Formula	Space group	System	Method	Remark	Calculated min. direct gap [eV]	observed
trigonal Ge2Sb2Te5	-	-1% biaxial strain parallel to (0001)	rev-vdW-DF2	-	0.322	unstrained Ge2Sb2Te5 (hexagonal, P-3m1): optical gap = 0.5 eV
Mo4S7Se	Pm	+2.25% uniaxial strain along [010]	GLLB-SC	-	1.667	-
ordered W0.5Mo0.5SeTe	P3m1	-	r2SCAN+rVV10	-	1.208	-
ordered Ga0.6Al0.4N	R3m	biaxially strained by +1.5% in the (0001) plane, cell otherwise fixed	GGA-PBEsol	-	2.153	Ga0.6Al0.4N (alloy, wurtzite, P63mc): band gap = 4.22 eV (film, 295 K, optical transmission)
Li4SiCS6	C2	-	PBE0@PBE	-	3.213	-
KLaHfPbO6	F-43m	-	r²SCAN	-	3.288	-
ordered Ge1.5Si1.5N4	P-6	-1.5% axial strain in the [1-100] direction	HSE	-	4.735	-
ScN	P6_3/mmc	initial structure: NiAs type	HSEsol	-	0.994	ScN (rock-salt, Fm-3m): smallest direct gap = 2.1 eV
MoSSe	P-6m2	+1.2% biaxial strain parallel to (0001)	GFN1-xTB (tight binding)	doubtful: it relaxed to a cell whose proportions differ from the given one's by over 8%	0.467	-
GaAlN2	P3m1	+1% biaxial strain in the (0001) plane	HSE06@PBE	-	4.006	-
Zn2GeTe3	P3m1	-	DFT-LDA	-	1.021	-
HfGeO4	I41/a	-1.5% uniaxial strain along [100]	GGA-PBE	-	4.105	-
Sr2HfSnO6	P4/mmm	at 8 gigapascals	HSE06@PBE	-	5.050	-
HfZr2O6	Immm	at 8 gigapascals	GGA-PBEsol	-	3.672	-
Sr2ZrSnO6	Fm-3m	lattice fixed to that of Sr2TiSnO6	r²SCAN	-	5.665	-
LiTaO3	Cmcm	-1% biaxial strain parallel to (100)	GGA-PBE	-	3.844	unstrained LiTaO3 (R3c): smallest direct gap = 4.9 eV (298 K)
ordered PbZr0.5Ti0.5O3	P4mm	-	GGA-PBEsol	-	2.827	-
ordered MoS1.5Se0.5	Cm	-	r2SCAN+rVV10	-	1.588	-
ordered GaSe0.75S0.25	P3m1	-3% biaxial strain parallel to (0001)	r2SCAN+D3(BJ)	-	2.168	-
TiSi3O8	Cmmm	-	PW91	-	1.730	-
CsKHCl	P4mm	uniaxial [001] strain of +2.4%, laterally clamped	optB88-vdW	-	3.302	-
ordered Mg0.5Hg0.5F2	Cmmm	-1.6% biaxial strain parallel to (100)	DFT-LDA	-	2.439	-
TeSe2	P4_32_12	-	GGA-PBEsol	-	0.890	-
2H-LiNbS2	P6_3/mmc	-	PBE0@PBE	-	2.769	-